First-principles data

crystal	space group	system	functional	remark	result	experimental value
Sr2RuSnO6	P4/mbm	-	PBE	-	E_form -1.99 eV atom⁻¹	-
In2Ga3Al3N8	Pm	[001]–[010] shear strain: +3.38%	MACE-MPA-0 (machine-learned potential)	-	energy relative to the unstrained structure 2.963 meV/atom; shear stress τ 2.275 GPa	-
Cd2SeTe	P3m1	-1.5% biaxial strain in the (0001) plane	bond-order (force field)	without LO-TO splitting	highest optical phonon frequency at Γ 219 1/cm	-
ZnPb3O4	P4mm	ε_[100] = +1%, uniaxial	PBE+D3(BJ)	-	hole conductivity effective mass (directional harmonic mean) 1.961 mₑ; energy relative to the unstrained structure 0.059 meV/atom; axial stress under uniaxial loading (tensile positive) 0.083 GPa	-
AsTaO4	Pnna	-	PBE	-	atomic volume 13.8 A^3/atom	-
Ag2PdH4	I4/mmm	-	PBEsol	-	E_form 0.12 eV atom⁻¹	-
CaZn3O4	Amm2	-	PBE	-	atomic volume 13.7 A^3/atom	-
Sr	Im-3m	biaxially strained by -0.8% in the (001) plane	PBEsol+SOC	-	calculated energy gap 0.00 eV	unstrained Sr (Fm-3m): band gap = 0 eV (a metal, no gap)
chalcopyrite CuAlTe2	-	-	PBE	-	hole conductivity effective mass (directional harmonic mean) 0.236 mₑ	-
Th2InH4	I4/mcm	on the lattice of Th2AlH4	r2SCAN	-	second-order elastic constant C33 243.5 GPa; second-order elastic constant C44 70.88 GPa; VRH Poisson's ratio 0.244; longitudinal wave speed c_L in a polycrystal 4.602 km s⁻¹; shear sound speed (polycrystalline) 2.679 km s⁻¹; elastic Debye temperature θ_D 370.9 K	-
Pt4SSeTe6	Pm	-	HSEsol	-	calculated energy gap 0.00 eV	-
ScAlO3	R3c	-3.6% uniaxial strain along [0001], other dimensions held	WC	-	calculated min. direct gap 4.773 eV	-
SnGeSi	Imm2	ε_[100] = +2%, uniaxial	PBEsol	-	atomic volume 25.6 A^3/atom	-
AuCl	P6_3mc	-	PET-MAD-S 1.6+D3(BJ) (machine-learned potential)	without LO-TO splitting	highest optical phonon frequency at Γ 303 1/cm	-
Sn3GeS8	-	2D slab, uniaxial ε = +2% along the shortest lattice translation	PBE	-	CBM depth below vacuum 5.92 eV	-
Ba2AgSb	Fm-3m	+1.5% biaxial strain in the (001) plane	optB88-vdW	-	lowest optical phonon frequency at Γ (imaginary shown as negative) 59.83 1/cm	-
HfNbN2	P-6m2	-	r2SCAN+rVV10	-	D(E) averaged from about 0.2 eV below to about 0.2 eV above E_F 0.329 states/eV per atom; average v_F 4.743 10⁵ m/s	-
TiTa2MoAl8	Imm2	-	PET-OMAD-S (machine-learned potential)	-	E_form -0.27 eV atom⁻¹	-
InGa2Al2As5	R3m	-	PET-MAD-S 1.6 (machine-learned potential)	-	E_form -0.48 eV atom⁻¹	-
ZnGa2S4	R-3m	-	PBEsol+D3	doubtful: it includes the strain energy of another functional's geometry	E_form -0.89 eV atom⁻¹	-
cubic BaZrO3	Pm-3m	Amm2 starting geometry	PBE	doubtful: it includes the strain energy of another functional's geometry	energy difference ΔE with respect to the Pm-3m phase -0.02 meV/atom	-
InAlTe3	R-3	-	PET-OMAD-S (machine-learned potential)	-	atomic volume 29.1 A^3/atom	-
TiHf3C3N	R3m	biaxially strained by +1% in the (0001) plane	PBEsol	-	D(E) averaged from about 0.2 eV below to about 0.2 eV above E_F 0.193 states/eV per atom; energy relative to the unstrained structure 3.963 meV/atom; mean in-plane normal stress in the tension-positive convention 5.577 GPa	-
SnSSe	-	2D slab, using the WSSe cell parameters	revPBE	-	D(E) averaged from about 0.2 eV below to about 0.2 eV above E_F 0.634 states/eV per atom	-